Computed values

Within RPA@r2SCAN, SnSe [P-6m2] (remark: doubtful: it includes the strain energy of another functional's geometry) is found to have a formation energy per atom of -0.27 eV/atom. In experiments on SnSe (Pnma), the formation enthalpy is -88.6 kJ/mol. Within PBEsol, the lanthanum cobalt copper carbide LaCo$_{3}$CuC [P6/mmm, No. 191] is found to have a density of states within about 0.4 eV of the Fermi energy of 0.919 states/eV per atom. the magnesium molybdenum oxide Mg$_{2}$MoO$_{5}$ [C2, No. 5] was studied in r2SCAN, where its volume equals 11.9 Å³ per atom. intermetallic TaWAl$_{10}$ [P312, No. 149] was studied in PET-OMat-S (machine-learned potential) (remark: without LO-TO splitting), where its highest Γ-point phonon frequency equals 374 1/cm. Within DD-r2SCANH, ordered Ga$_{0.2}$Al$_{0.8}$N [I4/m, No. 87] (under uniaxial strain of -4.5% in the [100] direction) is found to have a calculated band gap of 5.38 eV. Within r2SCAN, the sodium molybdenum fluoride Na$_{2}$MoF$_{6}$ [P-31m, No. 162] (+1.5% (10-10) biaxial strain) is found to have a unit-cell parameter c of 4.750 angstrom, a calculated density of 3.513 g/cm3, an avg. NN distance r$_{NN}$ of 2.036 angstrom, a shortest center-to-vertex distance in the Na coordination polyhedron of 2.260 angstrom, a longest Na bond length in the first coordination shell of 2.288 angstrom and an out-of-plane strain normal to (10-10) of -1.833 %. Mg6Te5Se [C2/m] (-2.4% uniaxial strain along [010]) was studied in TPSSh, where its calculated band gap equals 1.12 eV. Within HSE06, beta-Li$_{3}$TaO$_{4}$ [C2/c, No. 15] (under uniaxial strain of -1% in the [100] direction) is found to have a calculated band gap of 6.24 eV. When unstrained Li3TaO4 (C2/c) is measured, the smallest direct gap is 4.85 eV (diffuse reflectance). Within PET-MAD-S 1.6 (machine-learned potential), the tungsten germanide WGe$_{2}$ [I4/mmm, No. 139] (+3.6% biaxial strain parallel to (001), zero out-of-plane strain) is found to have an E$_{strained}$ − E$_{unstrained}$ of 47.52 meV atom⁻¹ and a mean in-plane stress (negative in compression) of 12.92 GPa. Within PBEsol, Bi-IV [Cmce, No. 64] (under uniaxial strain of -1% in the [010] direction) is found to have a lattice parameter a of 11.40 angstrom, a length of lattice vector b of 6.594 angstrom, a unit-cell parameter c of 6.551 angstrom, a calculated density of 11.28 g/cm3, an avg. NN distance r$_{NN}$ of 3.291 angstrom and a shortest center-to-vertex distance in the Bi coordination polyhedron of 3.245 angstrom. Experiment gives Bi (Cmce) a = 4.53, c = 4.87 Å (film, 1 layer, 295 K, STM, on the paper's own axes). Experiment gives unstrained Bi (rhombohedral, R-3m) a density of 9.78 g/cm³ (293 K). Within r2SCAN, PbO2 [I41/amd] (+2% biaxial strain in the (100) plane) (remark: doubtful) is found to have a density of states within about 0.2 eV of the Fermi energy of 0.513 states/eV per atom. the strontium lead selenide SrPbSe$_{2}$ [P4/mmm, No. 123] was studied in r2SCAN, where its formation energy per atom equals -1.53 eV/atom. Within BEEF-vdW, intermetallic Fe$_{5}$Cd [Cmmm, No. 65] (at the lattice parameters of Fe$_{5}$Zn) is found to have a net magnetization of 1.88 μ_B/atom. WRe2S2Se2Te2 [P3m1] was studied in LDA, where its density of states within about 0.4 eV of the Fermi energy equals 0.534 states/eV per atom. intermetallic V$_{2}$Fe [P-3m1, No. 164] was studied in PBEsol, where its calculated band gap equals 0.00 eV. Within SOGGA11, SrGeSb$_{2}$O$_{8}$ [C2/m, No. 12] is found to have a calculated E$_{g}$^dir of 2.281 eV.